Calculated properties

## DyPaO4 (No. 123)
r²SCAN results
shear modulus: 94 GPa
Young's modulus: 246 GPa

## Ba3Sn2 (No. 96)
DD-r2SCANH with spin-orbit coupling results
calculated band gap: 0.77 eV

## NaYMo2O8 (I-4)
r2SCAN+rVV10, without spin-orbit coupling, over all directions results
mean electron mass: 2.64 m_e

## CaMg2P2 (No. 164)
HSE06 results
calculated band gap: 2.08 eV

## Hf2ZrO (P63/mmc)
r²SCAN results
density: 10.98 g/cm³
energy above competing phases: 188 meV/atom
cohesive energy: 6.61 eV/atom
states at Fermi level: 0.69 per eV per atom

## CdAl4P4Se (No. 160), (11-20)-oriented surface
r²SCAN results
ionization energy: 5.84 eV

## CuMgInTe3 (No. 20), temperature: 300
r2SCAN+rVV10 results
lattice thermal conductivity along c at 300 K by the Boltzmann equation in r2SCAN: 7.08 W/(m K)

## rhombohedral molybdenum diboride
r²SCAN results
bulk modulus: 312 GPa
observed: bulk modulus 314 GPa (powder, synchrotron XRD in diamond anvil cell to 24.1 GPa)

## Cu3SbS3 (P212121)
r²SCAN results
lowest optical vibration at Γ: 36 cm⁻¹
highest vibration at Γ, without the longitudinal shift: 347 cm⁻¹

## HfNbN (No. 129)
r²SCAN results
density: 11.24 g/cm³
energy above competing phases: 45 meV/atom
cohesive energy: 7.09 eV/atom
states at Fermi level: 0.49 per eV per atom

## ZrGe2O6 (No. 136)
HSE06 results
calculated band gap: 4.46 eV

## perovskite bismuth indate (No. 33), gap: own, wavelength: 589, thickness: 500
r2SCAN with independent particles and r2SCANh's gap, at 589 nm results
refractive index at 589 nm, if that lies below the direct gap: 2.343
birefringence at 589 nm, if that lies below the direct gap: 0.074